Task: estimate the GGA-PBEsol result for C4MoSi3 in Fmm2.
Answer: average volume per atom 11 Å3/atom

Q: What does PET-MAD-S 1.6 (machine-learned potential) give for CsNaSbTl in R3m?
A: The average volume per atom is 39 Å3/atom.

Task: estimate the PBEsol+D3(BJ) result for zincblende MgS.
Answer: average volume per atom 23 Å3/atom
Measurements on MgS (Fm-3m) find a volume of 17.61 Å³/atom (diffraction).

Q: What does PET-OMat-S (machine-learned potential) give for Mo?
A: The average volume per atom is 16 Å3/atom.
In the lab, it shows a volume of 15.59 Å³/atom (diffraction).

Task: estimate the r2SCAN meta-GGA result for Ga2InNb4Pd8Tl in Fmmm.
Answer: average volume per atom 16 Å3/atom

Q: What does PET-OMat-S+D3(BJ) (machine-learned potential) give for BiS2Sb3Te4 in Pm?
A: The average volume per atom is 30 Å3/atom.

Task: estimate the r²SCAN+D3(BJ) result for SnHgSe2 in R3m.
Answer: average volume per atom 30 Å3/atom

Q: What does GGA-PBEsol give for AuGeRhS3Se in C2/m?
A: The average volume per atom is 19 Å3/atom.

Q: What does SevenNet-l3i5 (machine-learned potential) give for PdNiF6 in R-3?
A: The average volume per atom is 13 Å3/atom.

Task: estimate the GGA-PBEsol result for Al5V4 in I4/mmm.
Answer: average volume per atom 14 Å3/atom

Q: What does GGA-PBEsol give for Cr2Rh3 in I4/mmm?
A: The average volume per atom is 13 Å3/atom.

Q: What does GGA-PBEsol give for CoNi2Si5V in Imm2?
A: The average volume per atom is 13 Å3/atom.

Q: What does PET-OMat-S (machine-learned potential) give for Cd2MgSTe3Zn in Cm?
A: The average volume per atom is 31 Å3/atom.

Task: estimate the PET-OMat-S (machine-learned potential) result for AlCa2Ga3Mg10 in C2.
Answer: average volume per atom 23 Å3/atom

Task: estimate the r2SCAN meta-GGA result for MoSi2 in Pnma.
Answer: average volume per atom 14 Å3/atom
As measured, MoSi2 (I4/mmm) has a volume of 13.42 Å³/atom (diffraction).

Task: estimate the MACE-MPA-0 (machine-learned potential) result for MgMo2Rh3 in P4/mmm.
Answer: average volume per atom 15 Å3/atom